Simulation summary

1. BiVO4 (bismuth vanadium tetraoxide) (C2221, #20): r²SCAN bulk modulus 38 GPa; vs measured: BiVO4 (C2/c): bulk modulus = 150 GPa
2. Be2SiON2 (Cmc21, #36): r²SCAN bulk modulus 228 GPa
3. AlB3C3 (R-3c, #167): r²SCAN bulk modulus 190 GPa
4. Ti2Mn3Ge (P63/mmc, #194): r²SCAN bulk modulus 96 GPa
5. ZrTc (Pm-3m): r²SCAN bulk modulus 183 GPa
6. Ta2TcC2 (P4/nmm, #129): r²SCAN bulk modulus 323 GPa
7. Li2Mn2GaTe5 (C2, #5): r²SCAN bulk modulus 30 GPa
8. Zr2TiBe3Si3 (P63/mcm, #193): r²SCAN bulk modulus 142 GPa
9. Al2Mo4O9 (P-3c1, #165): r²SCAN+U bulk modulus 216 GPa
10. Ru3Rh (P63/mmc, #194): GGA-PBEsol bulk modulus 332 GPa
11. Nb2V4O9 (P3c1, #158): r²SCAN bulk modulus 183 GPa
12. Sb2O3 (Fd-3m): r²SCAN+rVV10 bulk modulus 25 GPa; vs measured: bulk modulus = 20 GPa (powder, X-ray diffraction in a diamond anvil cell)
13. Ti5Fe3C (P4/mmm, #123): GGA-PBEsol bulk modulus 204 GPa
14. Sr2Ru2O7 (Ima2): r²SCAN bulk modulus 154 GPa
15. Cu5Al3F24 (P2/m): r²SCAN+U bulk modulus 69 GPa
16. TaNb4Fe4As4 (I4/m, #87): r²SCAN bulk modulus 185 GPa